DFT results

Within r2SCAN+rVV10, orthorhombic Ti₂CuSbO₆ (space group Cmmm) is found to have a largest atomic moment of 0.45 μB, a magnetisation of 0.06 T, a size of the spin polarisation at Fermi level of 84 % and a lead of parallel spins over the best other order of 12 meV per magnetic atom.
rhombohedral MnFe₂O₄ (manganese ferrite) (space group R3̄) was studied in DFT-r2SCAN, where its density equals 3.95 g/cm³, its energy above competing phases equals 49 meV/atom and its cohesive energy equals 5.16 eV/atom. As measured, MnFe2O4 (spinel, Fd-3m) has a density of 5 g/cm³ (293 K).
Within DFT-r2SCAN, K2PdH4 (space group I4/mmm) is found to have a magnetic moment of 0.00 μB per atom.
Within r2SCAN+rVV10, triclinic TaAl₂CaS₆ (space group P1̄) is found to have a magnetic moment of 0.00 μB per atom.
CoNiB (space group Fmmm) was studied in DFT-r2SCAN, where its formation energy equals -0.22 eV per atom.
orthorhombic V₃SrSb₄ (space group Fmmm) was studied in DFT-PBEsol, where its magnetic moment equals 0.00 μB per atom.
magnesium aluminate spinel was studied in DFT-r2SCAN, where its bulk modulus equals 201 GPa. Experimentally, MgAl2O4 (Fd-3m) has a bulk modulus of 196 GPa (spinel, from measured single-crystal elastic constants).
orthorhombic Ga₄O₃ (space group P2₁2₁2₁) was studied in DFT-r2SCAN, where its density equals 5.05 g/cm³, its energy above competing phases equals 129 meV/atom and its cohesive energy equals 4.23 eV/atom.
Within DFT-PBEsol, the (111) surface of tetragonal Be₃Fe₄Si (space group I4/mcm) is found to have a work function of 4.70 eV.
The (101̄0) surface of trigonal Fe₈TaZrHf₂ (space group P3m1) was studied in DFT-r2SCAN, where its surface energy equals 2.55 J/m².
The (001) surface of tetragonal Na₃SiB₃O₈ (space group P4̄) was studied in DFT-r2SCAN, where its surface energy equals 0.50 J/m².
Ir3InB2 (space group P-62m) was studied in DFT-r2SCAN, where its volume equals 13.0 Å³ per atom.
Within DFT-r2SCAN, cubic Ta₃GaN₆ (space group Ia3̄) is found to have a density of 10.18 g/cm³ and a cohesive energy of 6.56 eV/atom.
Within DFT-r2SCAN, HfFe2Pt5 (space group P4/mmm) is found to have a formation energy of -0.73 eV per atom.
cubic VFe₃N₄ (space group P4̄3m) was studied in DFT-PBEsol, where its density equals 6.03 g/cm³, its energy above competing phases equals 126 meV/atom and its states at Fermi level equals 0.92 per eV per atom.
Within DFT-r2SCAN, ZnZrO3 (space group C2/m) is found to have a volume of 12.5 Å³ per atom.
Within DFT-HSE06, triclinic IrBaO₅ (space group P1̄) is found to have a calculated band gap of 1.40 eV.
monoclinic SnAgCoGe₂ (space group P2₁) was studied in the learned potential PET-OMATPES, at its own relaxed structure and not DFT's, where its volume in a learned potential, at its own relaxed structure equals 20.15 Å³ per atom, its formation energy in a learned potential, at its own relaxed structures equals 0.042 eV per atom and its energy above rivals in a learned potential, at its own relaxed structures equals 84 meV per atom.
tetragonal Fe₄MnB₂P (space group I4/mcm) was studied in r2SCAN with spin-orbit coupling, self-consistent, where its self-consistent anisotropy constant K in r2SCAN equals -0.20 MJ/m³ and its self-consistent anisotropy energy per magnetic atom in r2SCAN equals -0.019 meV.
tetragonal Ga₂FeGe (space group P4₂nm) was studied in DFT-r2SCAN, where its calculated band gap equals 0.20 eV.
Zr3N4 (space group Cmmm) was studied in the learned potential PET-MAD, at its own relaxed structure and not DFT's, where its volume in a learned potential, at its own relaxed structure equals 13.45 Å³ per atom, its formation energy in a learned potential, at its own relaxed structures equals -1.634 eV per atom and its energy above rivals in a learned potential, at its own relaxed structures equals 190 meV per atom. Experimentally, Zr3N4 (I-43d) has a volume of 10.94 Å³/atom (diffraction).
orthorhombic LiGeO₂ (space group Pccn) was studied in DFT-r2SCAN, where its formation energy equals -1.89 eV per atom.
tetragonal NaSbN₂ (space group I4̄2d) was studied in DFT-r2SCAN, where its calculated band gap equals 1.80 eV.
orthorhombic WGe₂ (tungsten digermanide) (space group Pnma) was studied in DFT-r2SCAN, where its calculated band gap equals 0.00 eV.